{"compound": "BaSr2BPO3", "space_group": "P63mc", "method": "PBEsol", "volume [Å³/atom]": 19.5}
{"compound": "Cs2NiF5", "space_group": "P4/mmm", "method": "HSE06", "calculated band gap [eV]": 3.75}
{"compound": "Bi₄SSeTe₄", "space_group": "Pm", "method": "HISS", "calculated smallest direct gap [eV]": 1.325}
{"compound": "YFCl₂", "space_group": "P6₃/mmc", "system": "in the YFBr₂ lattice", "method": "HSE06+D3", "calculated smallest direct gap [eV]": 6.120}
{"compound": "Lu₄PdPt₃P₄", "space_group": "Fmm2", "method": "HSE06", "formation energy [eV/atom]": -1.45}
{"compound": "K₃AlP₂", "space_group": "Ibam", "system": "+0.8% (001) biaxial strain", "method": "HLE17", "calculated band gap [eV]": 1.75}
{"compound": "CoPt₇Ge₂", "space_group": "Cm", "method": "r2SCAN+rVV10", "remark": "doubtful", "density of states within about 0.2 eV of the Fermi level [states/eV per atom]": 0.481}
{"compound": "cuprostibite (Cu₂Sb)", "method": "r2SCAN+SOC", "volume [Å³/atom]": 16.2, "measured": "volume 16.28 Å³/atom (diffraction)"}